DFT results

DFT (PBEsol) predicts that Mn3Ni5 (I4/mmm) has a volume of 11.3 Å3/atom.

hybrid DFT (HSE06) gives Ag2BeS4Si (P1) a relative energy E_rel (reference: I-4 ordering) of 38.91 meV atom⁻¹.

DFT (PBEsol) gives CoInMn (I4mm) a density of states N(E) averaged over approximately EF ± 0.2 eV of 0.682 states/eV per atom, an average electron speed at the Fermi level of 3.134 10⁵ m/s, a spin polarisation in the vicinity of the Fermi level of -35.25 %, a highest spin moment of any atom of 3.329 μB and an orbital part of the moment on the most strongly magnetic element of 0.016 μB.

DFT-LDA predicts that PbS2 (lead disulfide) (P42/nmc) (remark: doubtful: it relaxed to a cell whose proportions differ from the given one's by over 8%) has a Voigt–Reuss–Hill shear modulus of 13.16 GPa, a Young's modulus (Voigt–Reuss–Hill average) of 35.83 GPa, a second-order elastic constant C11 of 79.94 GPa, a second-order elastic constant C12 of 29.78 GPa, a second-order elastic constant C13 of 38.61 GPa and a second-order elastic constant C33 of 40.34 GPa.

rev-vdW-DF2 predicts that HfSe5Te5Ti4 (P3m1) has a ΔHf of -0.94 eV per atom.

SevenNet-l3i5 (machine-learned potential) gives Cu2GeS2Te2Zn (C2) a bulk modulus of 59 GPa.

Hartree-Fock predicts that RbKMnF6 (F-43m) (spins up-up-down-down) has a highest spin moment of any atom of 3.189 μB.

vdW-DF2 gives GeORb (I4/mmm) (at 1 GPa) a calculated bandgap of 0.00 eV.

HSE06+D3 predicts that C12H14N4O2 (P21/c) has a minimum first-shell coordination distance d_min of C of 1.077 Å and a distance from C to its farthest first-shell neighbor of 1.447 Å.

DFT (r2SCAN) gives Al7Nb2Ni2Ta (Cm) an a-axis lattice constant of 13.54 Å, a length of lattice vector b of 5.394 Å, a length of lattice vector c of 4.939 Å, a density of 6.213 g/cc, a ⟨dNN⟩ of 2.649 Å and an interaxial angle β in the conventional cell of 94.09 degrees.

hybrid DFT (HSE06) predicts that C7Si4Ti3 (R3m) has a calculated minimum direct band gap of 1.974 eV.

DFT (r2SCAN) predicts that MoV2Te4 (C2/m) (remark: doubtful: it includes the strain energy of another functional's geometry) has a ΔHf of -0.36 eV per atom.

DFT (r2SCAN) predicts that HfInPd2 (P4/mmm) has a density of 11.90 g/cc, a ⟨dNN⟩ of 2.846 Å, an a-axis lattice constant of 4.782 Å, a length of lattice vector c of 3.089 Å and a ⟨dNN⟩ (Pd site, 12-fold coordination) of 2.976 Å.

DFT (PBEsol) gives B4N3P (Amm2) a ΔHf of -0.66 eV per atom.

DFT (PBEsol) predicts that Ag2Al (Cmmm) (+0.5% uniaxial strain along [010]) has a density of states N(E) averaged over approximately EF ± 0.2 eV of 0.259 states/eV per atom.

DFT (r2SCAN) predicts that F6MgV (P4/mmm) (P4/mmm order with 33% unlike pairs) has a net magnetization of 0.14 μB/atom.

DFT-LDA gives CaPbY4O8 (F-43m) a volume of 15.6 Å3/atom.

DFT (r2SCAN) gives cubic perovskite lead metastannate (Pm-3m) a calculated bandgap of 2.19 eV. When PbSnO3 (Fd-3m) is measured, the band gap is 2.8 eV (powder, UV-vis diffuse reflectance).

PET-MAD-S 1.6 (machine-learned potential) gives HfTiP (P-62m) a ΔHf of -1.18 eV per atom.

DFT (r2SCAN) predicts that Nb11Ta (Cmmm) has a volume of 18.0 Å3/atom.

hybrid DFT (HSE06) predicts that Cu2HgSSiTe3 (Pc) has a density of 6.139 g/cc, a ⟨dNN⟩ of 2.408 Å, an a-axis lattice constant of 6.905 Å, a length of lattice vector b of 7.143 Å, a length of lattice vector c of 10.84 Å and an interaxial angle β in the conventional cell of 128.8 degrees.

DFT (PBEsol) predicts that Ba2CMo2O5 (P4/mmm) has a volume of 13.1 Å3/atom.

PET-OMat-S (machine-learned potential) predicts that Rh7Tl (Fm-3m) has a minimum optical phonon frequency ω_min at the Γ point (imaginary modes negative) of 75.64 1/cm.

WC gives CaO2 (calcium dioxide) (Fm-3m) (remark: doubtful: a missing or small moment may come from starting with too little spin, or none) a density of states N(E) averaged over approximately EF ± 0.2 eV of 2.005 states/eV per atom and an average electron speed at the Fermi level of 2.119 10⁵ m/s.